DFT results

* K2CdH4 (#139): LAK atomic volume 16.8 Å^3/atom
* hexagonal close-packed Ru, +1.6% (0001) biaxial strain: SCAN atomic volume 13.7 Å^3/atom [experiment: unstrained Ru (P63/mmc): volume = 13.57 Å³/atom (diffraction)]
* InS (#58), -3% strain applied along the [100] axis: PBEsol (remark: doubtful: it relaxed to a cell whose proportions differ from the given one's by over 8%) atomic volume 22.6 Å^3/atom [experiment: unstrained InS (Pnnm): volume = 23.29 Å³/atom (diffraction)]
* Rb2LiCrH6 (P-3m1): MACE-MPA-0 (machine-learned potential) atomic volume 15.2 Å^3/atom
* Cd3Hg3S4Te2 (#156): MACE-MPA-0 (machine-learned potential) atomic volume 30.0 Å^3/atom
* Rb2BaZn2S4 (#2), P-1 atomic arrangement with 25% mixed pairs: PET-MAD-S 1.6 (machine-learned potential) atomic volume 29.2 Å^3/atom
* ZrNi4S4 (I-42m): HSE06 atomic volume 16.5 Å^3/atom
* TeAs2 (#164): r2SCAN+D3(BJ) atomic volume 24.7 Å^3/atom
* SrAuSeF (#129): LDA atomic volume 18.5 Å^3/atom
* Cd5Zn2S6Se (#160): PET-OMAD-S (machine-learned potential) atomic volume 23.6 Å^3/atom
* WRu8 (#139): PBEsol atomic volume 13.6 Å^3/atom
* Si3W2C2N3 (#160), at 16 GPa: PET-OMat-S (machine-learned potential) atomic volume 8.6 Å^3/atom
* Pd2AuTe6 (#162): HSE06 atomic volume 24.8 Å^3/atom
* Sn2BiScSe2S3 (Cm), +3.6% biaxial strain in the (001) plane: HSE06 atomic volume 28.7 Å^3/atom
* C14H4S12 (#4), -1.6% strain applied along the [100] axis: r2SCAN+D3(BJ) (remark: doubtful: the cell isn't fully relaxed) atomic volume 15.6 Å^3/atom [experiment: unstrained C14H4S12 (P21): volume = 16.21 Å³/atom (210 K, diffraction)]
* Hf2S3Te (#12), +1% strain applied along the [010] axis: rev-vdW-DF2 atomic volume 24.3 Å^3/atom
* BaAgNiAl5 (#15): r2SCAN atomic volume 19.4 Å^3/atom
* GaSCl (Amm2), -0.75% biaxial strain in the (001) plane: LDA (remark: doubtful: it relaxed to a cell whose proportions differ from the given one's by over 8%) atomic volume 22.9 Å^3/atom
* SrTlO6Cl (#149): r2SCAN atomic volume 13.8 Å^3/atom
* AgAuIn4 (#40): PBEsol atomic volume 22.3 Å^3/atom
* WSe2 (#187): rev-vdW-DF2 atomic volume 21.3 Å^3/atom [experiment: WSe2 (P63/mmc): volume = 20.15 Å³/atom (diffraction)]
* Fe5Pt4 (#139), ferromagnetic configuration: PBEsol atomic volume 13.2 Å^3/atom
* TaW2S6 (#8), -1.6% strain applied along the [010] axis: r2SCAN+D3(BJ) atomic volume 18.1 Å^3/atom
* TiMnCo6 (#123): PET-OMat-S (machine-learned potential) atomic volume 10.8 Å^3/atom